Crystal  Symmetry  Case  Functional  Result  observed
alpha-tin monosulfide  -  -1.2% biaxial strain in the (010) plane  DFT-HSE06  calculated VBM–CBM gap 1.34 eV  unstrained SnS (Pnma): band gap 1.06 eV (single crystal, 300 K, indirect, XPS and IPES)
Rh₂PdZn₃  P4/mmm  +1% biaxial strain in the (100) plane, other dimensions held  PBEsol+DMFT  maximum long-time d-shell magnetic moment in the paramagnetic phase 0.064 Bohr magnetons; max. instantaneous d moment 1.047 Bohr magnetons; quasiparticle mass renormalization 1.133  -
AgSb₂F₁₂ (silver(II) hexafluoroantimonate)  P1̄  -  r2SCAN+D3(BJ)  b 5.430 Å; c-axis length 8.605 Å; ρ_calc 4.562 g/cm3; average nearest-neighbour interatomic distance 1.912 Å; Sb–neighbour distance averaged over the 6 closest atoms 1.905 Å  a = 5.224, b = 5.467, c = 8.779 Å (single crystal, single-crystal X-ray diffraction, on the paper's own axes)
Ti₂Ag  I4/mmm  -1% uniaxial strain along [100]  DFT (LDA)  V/N 16.0 Å³ per atom  -
AgNi₂Cu₃  P6/mmm  -  DFT-HSE06  V/N 13.3 Å³ per atom  -
TiRuAl₅  P4/mmm  -  PET-OMAD-S (machine-learned potential)  modulus of rigidity (Hill average) 63.14 GPa; modulus of elasticity (Hill average) 159.6 GPa; C11 196.1 GPa; C12 52.13 GPa; C13 81.64 GPa; C33 191.5 GPa  -
Sc₃As₂S  Immm  -  DFT-r2SCAN  maximum first-shell bond length around scandium 2.697 Å  -
CsAuCdSe₂  Cmme  +1.5% biaxial strain in the (001) plane  RS-DDH  calculated VBM–CBM gap 3.14 eV  -
CuS  F-43m  -  DFT-PBEsol  formation energy per atom -0.23 eV atom⁻¹  CuS (hexagonal, P63/mmc): formation enthalpy -53 kJ/mol
KLi₂VSe₄  I4̄2m  -  DFT-PBEsol  C33 26.42 GPa; C44 7.80 GPa; max. Γ phonon freq. (computed cell) 364.4 cm⁻¹; ν (Hill average) 0.334; polycrystalline P-wave velocity 3.243 km/s; polycrystalline shear wave velocity 1.618 km/s  -
HgBe₃S₃Se  R3m  -  PET-MAD-S 1.6+D3(BJ) (machine-learned potential)  V/N 17.3 Å³ per atom  -
ScInCO  R-3m  -  DFT-r2SCAN  ρ_calc 5.566 g/cm3; average nearest-neighbour interatomic distance 2.223 Å; lattice parameter along the a axis 3.433 Å; c-axis length 32.92 Å; ⟨dNN⟩ (In site, 4-fold coordination) 2.207 Å  -